## FeB-type NiY, (010) slab, t_film = 8.1 Å
DFT-PBE results
density of states within about 0.2 eV of the Fermi level: 0.752 states/eV per atom

## CrTiSb2 (space group P-3m1), (10-10) slab, t_film = 10.5 Å
PW91 results
work function: 4.60 eV

## Sn2CuPt (space group P-3m1)
DFT-PBE results
density of states within about 0.2 eV of the Fermi level: 0.349 states/eV per atom
mean Fermi velocity: 9.758 10⁵ m/s

## SnSiTe, Ge substituting for Si in a sheet, 12.5% Ge
DFT-PBEsol results
height between the outermost atoms: 7.779 Å
mean distance from the doped site to its 4 nearest neighbours: 2.695 Å
change in area per atom: 1.323 %

## ZrHfO4 (space group C2/m), substitutional antimony on the zirconium site, 16.7% Sb-doped
DFT-PBE results
net spin moment of the cell: 1 μB
largest spin moment on one atom: 0.149 μB

## SnHfS4 (space group C2/m), isolated sheet, layer number N = 1
DFT (LDA) results
remark: doubtful: it includes the strain energy of another functional's geometry
energy of formation: -1.00 eV per atom

## Si4GeC3 (space group P-43m)
PET-OMat-S (machine-learned potential) results
energy of mixing from SiC and SiGe in the F-43m structure: 379.3 meV/atom

## Zn4MgS5 (space group R3m)
DFT (LDA) results
energy of formation: -1.01 eV per atom

## MoWS2Te2 (space group P3m1), neutral tungsten vacancy, 24-atom supercell
PBE+D3(BJ) results
mean outward shift of the defect site's first shell of neighbours: -0.029 Å
largest shift of a host atom: 0.300 Å

## NiPdGe (space group Pmn21), (100) slab, t_film = 5.9 Å
DFT-PBEsol results
density of states within about 0.2 eV of the Fermi level: 0.628 states/eV per atom

## Fe (space group Fm-3m), (111) slab, t_film = 3.9 Å
PW91 results
calculated band gap: 0.00 eV
observed: bulk Fe (Im-3m): band gap = 0 eV (a metal, no gap)

## GeBi2Te4 (space group R-3m), neutral Ge-on-Te antisite (3-fold site), 28-atom cell, from the pure elements
DFT (LDA) results
remark: doubtful: it includes the strain energy of another functional's geometry
defect formation energy: 1.71 eV